ZnTe (zinc telluride) (space group #164) by r2SCAN+rVV10 → volume 28.3 Å³/atom [expt.: ZnTe (F-43m): volume = 28.22 Å³/atom (diffraction)]
Al5P2AsN2 (space group I-4m2) by HSE06 → volume 16.0 Å³/atom
Ga2O3 (gallium oxide) (space group #194) by r2SCAN → volume 10.2 Å³/atom [expt.: Ga2O3 (C2/m): volume = 10.44 Å³/atom (273 K, diffraction)]
CoAsO4 (space group #12), (100) in-plane biaxial strain of +2.4% by r2SCAN+D3(BJ) → volume 10.6 Å³/atom
intermetallic Ta5Fe (space group #123) by r2SCAN+rVV10 → volume 16.7 Å³/atom
MoRbTeO6 (space group #149) by MACE-MPA-0 (machine-learned potential) → volume 18.1 Å³/atom
Sc2SeO (space group #166) by HISS → volume 15.1 Å³/atom
KLaIn2Br6 (potassium lanthanum indium bromide) (space group #146) by r2SCAN → volume 40.1 Å³/atom
Cd4SSeTe2 (space group R-3m), at 1.5 GPa by PET-MAD-S 1.6 (machine-learned potential) → volume 24.2 Å³/atom
HfCu3S4 (hafnium copper sulfide) (space group #121) by PET-MAD-S 1.6 (machine-learned potential) → volume 19.0 Å³/atom
Tl2InH3F6 (space group C2/m) by PET-MAD-S 1.6 (machine-learned potential) → volume 19.1 Å³/atom
ZrCl4 (zirconium chloride) (space group #121) by LDA → volume 27.6 Å³/atom [expt.: ZrCl4 (P2/c): volume = 27.82 Å³/atom (diffraction)]